## bismuth sesquioxide (Bi$_{2}$O$_{3}$) [#60], (010) surface plane, 5.2 Å film
r²SCAN results
γ$_{surf}$: 0.27 J/m2

## Cu$_{2}$Ag$_{7}$ [#12], $\mathrm{Cu_{Ag}}$[0] defect (site 2 of 4), 27-atom cell, Cu-rich
r²SCAN+SOC results
remark: doubtful: it includes the strain energy of another functional's geometry
E$_{form}$: 0.31 eV

## Al$_{4}$Cu$_{2}$Fe(101) surface [#139], 11.5 Å film
HSE results
computed band-gap energy: 0.00 eV

## thallium(I) metaphosphate (TlPO$_{3}$) [#14], (001) surface plane, 18.1 Å film
HSE results
γ$_{surf}$: 0.13 J/m2

## Cu$_{2}$Ti [#63]
r²SCAN+D3(BJ)-ATM results
cell volume per atom: 12.9 Å3/atom

## Zn$_{3}$Cd$_{3}$Se$_{5}$Te [#8], $\mathrm{V_{Cd}}$[0] defect (site 2 of 3), 36-atom cell, from the pure elements
GGA-PBEsol results
E$_{form}$: 2.88 eV

## Au3Ag2In2 [C2/m], (100) surface, 9.2 Å film
r²SCAN results
workfunction: 4.49 eV

## Heusler AlCo$_{2}$Ta, $\mathrm{As_{Al}}$ defect, 1 in 8
LDA results
mean density of states in a window of roughly ±0.4 eV centred on E$_{F}$: 0.800 states/eV per atom
spin polarization near the Fermi level: -16.45 %
total spin moment m$_{s}$ of the cell: 12.29 μ_B
largest single-site spin moment (m$_{max}$): 0.739 μ_B

## Mn$_{4}$TiZr, (10$\bar{1}$0) slab, about 12 Å thick, with Co for the outermost Mn
r²SCAN results
remark: doubtful
mean density of states in a window of roughly ±0.2 eV centred on E$_{F}$: 0.948 states/eV per atom
spin polarization near the Fermi level: -1.03 %
largest single-site spin moment (m$_{max}$): 3.129 μ_B

## CuLiNa$_{10}$As$_{4}$ [#10]
GGA-PBEsol results
theoretical density: 2.720 g/cm3
mean nearest-neighbour distance: 2.763 Å
length of lattice vector a: 8.703 Å
lattice parameter b: 5.023 Å
c lattice constant: 8.882 Å
β angle of the conventional unit cell: 109.3 °

## MoHfN$_{2}$ [#187], $\mathrm{V_{Hf}}$[0] defect, 32-atom cell, from the pure elements
PET-OMat-S (machine-learned potential) results
E$_{form}$: 0.81 eV

## LaY4Al5 [P4/mmm], neutral Y vacancy (site 2 of 2), 40-atom cell, from the pure elements
MACE-MPA-0 (machine-learned potential) results
E$_{form}$: 2.14 eV

## PtU(11$\bar{2}$0) surface [#166], 7.1 Å film
GGA-PBEsol results
net spin moment: 0.87 μB per atom

## Zn$_{3}$AuNi(010) surface [#11], 5.5 Å film
GGA-PBEsol results
remark: doubtful
mean density of states in a window of roughly ±0.2 eV centred on E$_{F}$: 0.370 states/eV per atom

## AlHf$_{2}$C MAX phase(10$\bar{1}$0) surface, 11.2 Å film
HSEsol results
remark: doubtful: it includes the strain energy of another functional's geometry
γ$_{surf}$: 2.79 J/m2

## AgCrTeF2 [P2/m], Cl substituting for F, 1 in 12
GGA-PBEsol results
length of lattice vector a: 4.012 Å
lattice parameter b: 5.734 Å
c lattice constant: 3.858 Å
average distance from the impurity site to the 2 nearest atoms: 2.296 Å
volumetric strain based on volume per atom: 1.601 %

## Ti$_{2}$Al$_{2}$GeO$_{9}$ [#12], $\mathrm{P_{O}}$ defect (site 3 of 7), 1 in 18
HSE results
substitution energy: 4.62 eV

## In$_{2}$Mg [#139], $\mathrm{Cd_{Mg}}$ defect, 1 in 9
LDA results
mean density of states in a window of roughly ±0.4 eV centred on E$_{F}$: 0.424 states/eV per atom

## TlCsBr$_{2}$ [#166], $\mathrm{Cs_{Tl}}$[0] defect, 28-atom cell
GGA-PBEsol results
computed max. energy gap near E$_{F}$: 3.230 eV
computed gap between the highest occupied and lowest unoccupied levels: 3.230 eV

## GaCu$_{3}$Zr$_{2}$ [#69]
GGA-PBEsol results
formation energy: -0.31 eV atom⁻¹

## Sr3Au2 [R-3], Ga substituting for Au, 1 in 12
r²SCAN results
mean density of states in a window of roughly ±0.4 eV centred on E$_{F}$: 0.701 states/eV per atom

## Ti4Ni4Ge3Si [Pm], Fe substituting for Ni (site 1 of 4), 1 in 8
GGA-PBEsol results
mean density of states in a window of roughly ±0.4 eV centred on E$_{F}$: 0.642 states/eV per atom
spin polarization near the Fermi level: -3.19 %
total spin moment m$_{s}$ of the cell: 0.772 μ_B
largest single-site spin moment (m$_{max}$): 0.659 μ_B

## h-yttrium indate
HSEsol results
computed max. energy gap near E$_{F}$: 3.495 eV
computed gap between the highest occupied and lowest unoccupied levels: 3.495 eV
measured: band gap 3.8 eV (powder, diffuse reflectance edge)

## Ag$_{2}$Au$_{3}$ [#83], $\mathrm{V_{Ag}}$[0] defect, 30-atom cell
GGA-PBEsol results
mean density of states in a window of roughly ±0.4 eV centred on E$_{F}$: 0.255 states/eV per atom